PBEsol predicts that BiInRb$_{2}$I$_{6}$ (R$\bar{3}$, No. 148) has a bulk modulus B$_{0}$ of 13 GPa.

r2SCAN gives ThRb$_{2}$Br$_{2}$I$_{4}$ (C2/m, No. 12) a calculated lowest direct band-gap energy E$_{dir}$ of 3.637 eV.

PBEsol+DMFT predicts that rhombohedral Ni$_{3}$C has a largest persistent d-electron local moment in the paramagnet of 0.058 μ_B, a largest equal-time local magnetic moment of any d shell of 1.050 μ_B and a m*/m$_{band}$ of 1.349.

LDA gives ordered BaS$_{0.5}$Se$_{0.5}$ (R$\bar{3}$m, No. 166) an atomic volume of 32.7 Å3/atom.

PBEsol predicts that AlRuMo$_{2}$ (Immm, No. 71) has a frequency of the lowest Γ-point optical mode (negative values denote imaginary frequencies) of 130.6 cm^-1, an electron-phonon coupling constant λ of 0.380 and a conduction-electron mean free path at room temperature of 9.861 nm.

r2SCAN+SOC gives HfSc$_{2}$Te$_{4}$ (Cmmm, No. 65) (+1% biaxial strain in the (001) plane) a calculated electronic band gap of 0.00 eV.

r2SCAN+SOC predicts that SrCu2Ag3 (R3m) has an enthalpy of formation of 0.04 eV per atom.

HSE06 gives ordered LuGaPSb$_{0.5}$As$_{0.5}$ (P2, No. 3) (remark: without LO-TO splitting) a highest Γ-point phonon frequency of 360 cm^-1.

PET-MAD-S 1.6 (machine-learned potential) predicts that rutile MgF$_{2}$ (+3% shear strain between [001] and [110]) has an average κ$_{L}$ at room temperature of 21.60 W m⁻¹ K⁻¹, a κ$_{L}$ (⊥ c, 300 K) of 17.92 W m⁻¹ K⁻¹, a phonon thermal conductivity along the c-axis at room temperature of 28.95 W m⁻¹ K⁻¹ and a Tr(κ$_{L}$)/3 at room temperature with zero isotopic mass variance of 21.93 W m⁻¹ K⁻¹. Measurements on unstrained MgF2 (P42/mnm) find a thermal conductivity of 14.6 W/(m K) (329 K), a thermal conductivity of 21 W/(m K) (single crystal, in the basal plane) and a thermal conductivity of 30 W/(m K) (single crystal, along c).

r2SCAN+D4+SOC predicts that AgMgCl$_{3}$ (P$\bar{3}$1m, No. 162) (+1.2% biaxial strain in the (11-20) plane) has a calculated lowest direct band-gap energy E$_{dir}$ of 3.634 eV.

PBEsol predicts that MgCd$_{5}$SSe$_{5}$ (R3, No. 146) (remark: doubtful) has a low-frequency dielectric constant of 9.9.

r2SCAN+SOC gives GaIn4AsN4 (Cm) (remark: doubtful: it includes the strain energy of another functional's geometry) an enthalpy of formation of -0.10 eV per atom.

SevenNet-l3i5 (machine-learned potential) gives AlMn (Pm$\bar{3}$m, No. 221) (+2% biaxial strain in the (111) plane, other dimensions held) a strain energy per atom of 7.954 meV per atom and a mean biaxial stress (tension positive) of 4.639 GPa.

OFR2 gives SnCoFeMn (Pmmm, No. 47) (on the lattice of MnCoRuSn) a total magnetic moment per atom of 1.54 Bohr magnetons per atom. In experiments on unstrained SnCoFeMn (alloy, F-43m), the saturation moment per atom is 1.01 μB (SQUID magnetometry).

HSE06 predicts that LaSr$_{2}$NaSe$_{4}$ (P2/m, No. 10) (on the lattice of NaSr2LaS4) has a calculated lowest direct band-gap energy E$_{dir}$ of 2.054 eV.

r2SCAN predicts that Te (P3$_{1}$21, No. 152) (remark: without LO-TO splitting) has a highest Γ-point phonon frequency of 144 cm^-1. In experiments on it, the highest zone-centre phonon is 144 cm⁻¹ (crystalline tellurium (helical chains), Raman spectroscopy).

PET-OMAD-S+D3(BJ) (machine-learned potential) predicts that GaBAs$_{2}$ (P$\bar{4}$m2, No. 115) (at 12 GPa) has an average κ$_{L}$ at room temperature of 54.92 W m⁻¹ K⁻¹, a κ$_{L}$ (⊥ c, 300 K) of 61.92 W m⁻¹ K⁻¹, a phonon thermal conductivity along the c-axis at room temperature of 40.90 W m⁻¹ K⁻¹ and a Tr(κ$_{L}$)/3 at room temperature with zero isotopic mass variance of 56.69 W m⁻¹ K⁻¹.

WC predicts that Sc$_{3}$N$_{2}$ (P$\bar{3}$m1, No. 164) (+1% biaxial strain in the (0001) plane) has a calculated electronic band gap of 0.00 eV.

BEEF-vdW predicts that CdCu$_{2}$GeSSe$_{3}$ (Cm, No. 8) has an atomic volume of 23.6 Å3/atom.

N12 predicts that CaBa$_{2}$Se$_{3}$ (P$\bar{3}$m1, No. 164) has a frequency of the lowest Γ-point optical mode (negative values denote imaginary frequencies) of 58.05 cm^-1, a relative permittivity ε$_{r}$ (electronic contribution, averaged over directions) of 5.516, a directionally averaged long-wavelength refractive index of 2.349 and an optical anisotropy Δn (n$_{e}$ − n$_{o}$) of 0.016.

MS1 predicts that TiIr2Ga (I4/mmm) has a density of states N(E) averaged over approximately E$_{F}$ ± 0.2 eV of 0.238 states/eV per atom and an average v$_{F}$ of 7.668 10⁵ m/s.

r2SCAN gives HgCs$_{2}$Te (Fm$\bar{3}$m, No. 225) an atomic volume of 45.6 Å3/atom.

MS-B86bl gives AuNiCaSi$_{2}$ (I$\bar{4}$m2, No. 119) an enthalpy of formation of -0.49 eV per atom.

PBEsol gives AuAgS$_{2}$ (C2/m, No. 12) a frequency of the lowest Γ-point optical mode (negative values denote imaginary frequencies) of 39.72 cm^-1.